compound, space group, case, theory, remark, result, measured
InSc3Al2N6, P3m1, "Hg substituting for Sc (site 2 of 3), 1 in 9", HSE06, -, computed widest gap near the Fermi level 2.343 eV; computed gap between filled and empty levels 0.000 eV; net spin moment of the cell 0.994 μB; largest spin moment on one atom 0.165 μB, -
(010)-oriented CdBiS2Br surface, C2/m, 6.0 Å thick, HSE06@PBE, -, computed smallest direct gap 1.907 eV, -
TaNb2MoAl12, Pmmm, "Ge substitutional on Al (Ge_{Al}) (site 6 of 6), 4.17% Ge doping", r2SCAN, -, lattice constant a 3.838 Å; lattice constant b 7.615 Å; lattice constant c 8.467 Å; mean distance from the doped site to its 12 nearest neighbours 2.826 Å; change in volume per atom -0.031 %, -
InGaSe2, P-3m1, -, PBE+D3(BJ), -, bulk modulus 28 GPa, -
(100)-oriented CoNi2Si6 surface, I4/mmm, 3.8 Å thick, PBE, doubtful: it includes the strain energy of another functional's geometry, surface energy 1.46 J/m2, -
PbFCl-type PrOCl, P4/nmm, "(100) surface, 4.0 Å film", PBE, -, surface energy 0.25 J/m2, -
(100)-oriented NaAlGe surface, P4/nmm, 6.3 Å thick, SCAN, -, density of states within about 0.2 eV of the Fermi level 0.292 states/eV per atom, -
(10-10)-oriented wurtzite zinc monoxide surface, -, 8.5 Å thick, PBE+D4, -, ionization energy 5.81 eV, ionisation energy 8 eV ((10-10) face)
(010)-oriented BaSnS2 surface, P21/c, 12.0 Å thick, PBEsol, -, computed band gap 1.72 eV, "bulk BaSnS2 (monoclinic, P21/c): band gap 2.4 eV"
zinc-blende beryllium selenide, F-43m, "neutral H interstitial defect (H_{i}), 54-atom simulation cell, Be-rich chemical potentials", PBEsol, -, defect formation energy 2.51 eV, -
(10-10)-oriented In3Al3P3Sb2As surface, P31m, 6.3 Å thick, LDA, -, electron affinity 4.76 eV, -
ordered GeS0.5Se0.5, Pmc21, "two-dimensional (2D) nanosheet, 2L", LDA, -, hole mass (harmonic mean over directions) 0.439 m_e, -
LuScSi2O7, C2, "neutral Si vacancy, 33-atom cell", PBE0, -, computed gap between filled and empty levels 3.467 eV; net spin moment of the cell 4 μB; largest spin moment on one atom 0.909 μB, -
(11-20)-oriented K2PtC2 surface, P-3m1, 12.7 Å thick, r2SCAN, -, electron affinity 2.02 eV, -
Ir2Co3, Immm, "(001) surface, 12.9 Å film", PBE, -, work function 4.87 eV, -
(010)-oriented W2MoGe2Si4 surface, Imm2, 4.9 Å thick, SevenNet-l3i5 (machine-learned potential), -, surface energy 2.02 J/m2, -
RuCoSi2, P21, -, LDA, -, net moment 0.00 μB/atom, -
Cr2AlB2, Cmmm, "Cd substitutional on Al (Cd_{Al}), 1 of 5 replaced", revTPSS, -, density of states within about 0.4 eV of the Fermi level 0.597 states/eV per atom, -
(110)-oriented zinc-blende cadmium(II) selenide surface, -, 8.6 Å thick, HSE06@PBE, -, electron affinity 4.10 eV, "CdSe (wurtzite, P63mc): electron affinity 4.95 eV (300 K)"
AsPTe3, C2/m, "sheet, 3 layers", r²SCAN+D3(BJ), -, electron affinity 4.14 eV, -
lithium tetraselenophosphate (Li3PSe4), I-42m, -, PET-OMAD-S+D3(BJ) (machine-learned potential), -, bulk modulus 33 GPa, -
4H hexagonal metallic silver, -, "substitutional Pt dopant (Pt_{Ag}) (site 2 of 2), 2.78% Pt doping", r2SCAN, -, lattice constant a 2.885 Å; lattice constant c 9.565 Å; mean distance from the doped site to its 12 nearest neighbours 2.883 Å; change in volume per atom -0.657 %, -
(100)-oriented NbSiAs surface, P4/nmm, 10.5 Å thick, PBE+SOC, -, density of states within about 0.2 eV of the Fermi level 0.426 states/eV per atom, -
InAlO3, R32, -, GW (G0W0@PBE), -, computed band gap 3.94 eV, -